[hybrid DFT (HSE06)] Ti2Ru3Al (Cmmm): atomic volume = 13.8 Å^3/atom
[DD-RSH-CAM] rock-salt calcia (Fm-3m), +1.6% equibiaxial strain in (111), other strain components zero: calculated minimum direct band gap = 7.522 eV [experiment: unstrained CaO (NaCl structure, Fm-3m): smallest direct gap 6.88 eV (2 K, at X)]
[hybrid DFT (HSE06)] Sb2S2Te (R3m): calculated electronic band gap = 1.05 eV
[DFT (r2SCAN)] In2GaBi3 (Cm): wavenumber of the lowest-lying optical phonon at the Brillouin zone centre (negative if imaginary) = 26.17 cm⁻¹
[SevenNet-l3i5 (machine-learned potential)] EuPdGe3 (I4mm): atomic volume = 20.7 Å^3/atom
[DFT (r2SCAN)] Cs2AuBr (Fm-3m): enthalpy of formation = -1.24 eV per atom
[PET-MAD-S 1.6 (machine-learned potential)] BaPdCuSi (R3m): GH = 23.96 GPa, Young's modulus E in the Hill approximation = 63.68 GPa, second-order elastic constant C11 = 121.9 GPa, second-order elastic constant C12 = 52.62 GPa, second-order elastic constant C13 = 32.24 GPa, second-order elastic constant C33 = 92.31 GPa
[DFT (r2SCAN)] rutile iridium dioxide, uniaxial strain ∥ [001]: +1.5%: density of states N(E) averaged over approximately EF ± 0.2 eV = 0.474 states/eV per atom, orientationally averaged unscreened plasma frequency = 3.886 eV, Drude ħω_p (ab-plane component) = 4.183 eV, c-axis Drude plasma frequency = 3.211 eV, directionally averaged resistivity–mean free path product = 12.04 10⁻¹⁶ Ω m², basal-plane ρλ = 10.82 10⁻¹⁶ Ω m²
[DFT (r2SCAN)] MoN2 (P63/mmc), +2.4% uniaxial strain along [1-100]: atomic volume = 9.6 Å^3/atom
[DFT (r2SCAN)] Li2CaMgBr4Cl2 (P1), uniaxial strain ∥ [010]: -1%: elastic strain energy = 0.284 meV per atom, uniaxial stress (+ tensile, − compressive) = -0.369 GPa
[HSE06+D3(BJ)] Bi3S3O2 (I4/mmm), uniaxial strain ∥ [100]: -3%: calculated minimum direct band gap = 0.529 eV, elastic strain energy = 6.136 meV per atom, uniaxial stress (+ tensile, − compressive) = -3.315 GPa
[TM] nickel monoboride (Cmcm): atomic volume = 7.8 Å^3/atom [experiment: volume 8.02 Å³/atom (diffraction)]
[DFT (PBEsol)] yttrium oxytelluride (I4/mmm): second-order elastic constant C33 = 132.4 GPa, second-order elastic constant C44 = 24.75 GPa, ν_VRH = 0.282, speed of sound (longitudinal, polycrystalline) = 4.912 km/s, polycrystalline transverse sound velocity = 2.708 km/s, θD from elastic constants = 339.1 K
[DFT (r2SCAN)] K2Au2SeS3 (Amm2): electron band mass = 0.67 m0
[DFT (r2SCAN)] indium niobate (Pnc2), +2.4% equibiaxial strain in (001), other strain components zero: mean nearest-neighbor separation = 1.960 Å, smallest first-neighbour distance of oxygen = 1.884 Å, maximum distance from O to its first-shell neighbors = 2.214 Å
[MACE-MPA-0 (machine-learned potential)] Nb3Zn2 (I4/mmm): wavenumber of the lowest-lying optical phonon at the Brillouin zone centre (negative if imaginary) = 79.81 cm⁻¹
[DFT (PBEsol)] TaZrSi (Fmmm) (remark: doubtful: it relaxed to a cell whose proportions differ from the given one's by over 8%): enthalpy of formation = -0.73 eV per atom
[WC] iron monoboride (Cmcm), +1.2% (001) biaxial strain: net spin moment = 0.76 μ_B/atom [experiment: unstrained FeB (FeB type, Pnma): saturation moment per atom 0.56 μB (bulk magnetic measurements)]
[DFT (r2SCAN)] chalcopyrite cadmium germanium phosphide, uniaxial strain ∥ [001]: -1.5%: wavenumber of the lowest-lying optical phonon at the Brillouin zone centre (negative if imaginary) = 64.28 cm⁻¹
[DFT (r2SCAN)] Heusler ScCu2In: lattice parameter a = 6.361 Å, density = 7.401 g/cm3, mean nearest-neighbor separation = 2.755 Å, smallest first-neighbour distance of indium = 2.755 Å, maximum distance from In to its first-shell neighbors = 2.755 Å [experiment: a = 6.362 Å (diffraction)]
[DFT (r2SCAN)] tin(IV) sulfide (Fd-3m): wavenumber of the lowest-lying optical phonon at the Brillouin zone centre (negative if imaginary) = 63.67 cm⁻¹
[DFT (PBEsol)] Cs2BaZn2Se3S (Cm): θD from elastic constants = 167.7 K
[DFT (r2SCAN)] Cd2HgSTe2 (I-4m2): lattice parameter a = 4.501 Å, length of lattice vector c = 18.81 Å, density = 6.212 g/cm3, mean nearest-neighbor separation = 2.710 Å
[DFT (PBEsol)] ZrS2 (Fd-3m): GH = 28.19 GPa, Young's modulus E in the Hill approximation = 69.01 GPa, second-order elastic constant C11 = 67.91 GPa, second-order elastic constant C12 = 28.53 GPa, second-order elastic constant C44 = 35.86 GPa